r2SCAN+U gives Sr₁₆FeCr₇Sb₈O₄₈ in I4/m, #87 a V/N of 12.3 Å³/atom.
r2SCAN+rVV10 gives the (30-1) surface of Cd2Si2AsP3 in C2 a surface energy per unit area of 0.92 J m-2.
r²SCAN gives LiLaPd2 in Pmmn a shear modulus μ of 20 GPa and a Young modulus of 54 GPa.
r²SCAN gives the barium calcium tantalum oxide Ba₇CaTa₃₂O₈₈ in P312, #149 a heat of formation of -3.19 eV atom⁻¹.
r²SCAN predicts that Y₄BBr₅ in C2/m, #12 has a magnetization M of 0.00 Bohr magnetons per atom.
r²SCAN gives the (01-12) surface of Lu2Fe3Al in R-3m a surface energy per unit area of 1.73 J m-2.
r²SCAN predicts that the lanthanum nitride LaN in I4mm, #107 has an incompressibility of 117 GPa. As measured, LaN (rocksalt (B1), Fm-3m) has a bulk modulus of 135 GPa (powder, 300 K, high-pressure XRD).
r²SCAN gives the (10-14) surface of MgTiN2 in R-3m a valence band maximum below the vacuum level of 4.31 eV.
r²SCAN predicts that a (114) slab of Nd-Cu-Sn compound NdCu₉Sn₄ in I4/mcm, #140 has a surface energy per unit area of 1.05 J m-2.
HSE predicts that PbGeS2 in Pmn21 has a calculated lowest direct bandgap of 1.42 eV and a calculated SOC-corrected band gap of 1.13 eV.
r2SCANh gives Mg₁₅SnGe₈Si₈N₃₂ in P1, #1 a V/N of 11.2 Å³/atom.
r²SCAN predicts that the Sc-Sn compound Sc₂Sn₃ in P1̄, #2 has a minimum site-exchange energy of two unlike atoms of 0.87 eV.
r²SCAN predicts that NaInGe₂O₆ in C2/c, #15 has a V/N of 12.6 Å³/atom. Experimentally, it has a volume of 12.54 Å³/atom (293 K, diffraction).
an estimate of Ce³⁺'s light (r2SCAN+U ΔSCF and a learned potential's force constants) gives LaCuOS in P4/nmm, #129 an estimated Stokes shift for trivalent cerium of 0.32 eV and an estimated FWHM of each of the two Ce³⁺ emission bands at 300 K of 233 meV.
a hydrogen-like model (on r2SCAN+rVV10's band mass) predicts that F in an interstitial position (Fᵢ) in ordered InSb₀.₅As₀.₅ in P4̄m2, #115 (remark: a hydrogen-like estimate) has a defect acceptor level above the valence band edge of 0.04 eV and a depth of the deepest CTL from the closest band edge of 0.04 eV.
r2SCAN+rVV10 predicts that the (010) surface of In5P3Te3 in Pc has a surface energy per unit area of 0.41 J m-2.
the study of doping limits (r2SCAN, against HSE06's band edges) gives stannite CuZn₂GaSe₄ an upper limit of the Fermi level under n-type doping, measured down from the CBM of 0.54 eV, a p-type doping limit above the VBM of 0.26 eV and a doping limit (lesser of n-type and p-type) of 0.26 eV.
r2SCAN+rVV10 predicts that the calcium nickel germanide CaNi₂Ge₂ in I4/mmm, #139 has a V/N of 16.2 Å³/atom.
r²SCAN gives Sr7Al12ZrO24Se2 in Cm a V/N of 17.3 Å³/atom.
r²SCAN predicts that a (101̄0) slab of Mg-Ti-Ga compound MgTi₅Ga₃ in P6₃/mcm, #193 has a non-dissociative H₂O adsorption energy with the r2SCAN functional of -0.83 eV.
r2SCAN+rVV10 gives the ordered LiTe₀.₅S₁.₅ (100) surface in P2₁/c, #14 a surface energy per unit area of 0.28 J m-2.
r²SCAN gives Ca7CrZr4O16 in Cm a heat of formation of -3.38 eV atom⁻¹.
r2SCAN+rVV10 gives BaGe2O5 in Cmce a ρ_calc of 6.22 g/cm^3, a formation energy with respect to competing phases of -2 meV per atom and a cohesive energy of the solid of 5.39 eV atom⁻¹.
r²SCAN predicts that the Sr-La-Pt compound SrLaPt in Pnma, #62 has a V/N of 30.3 Å³/atom.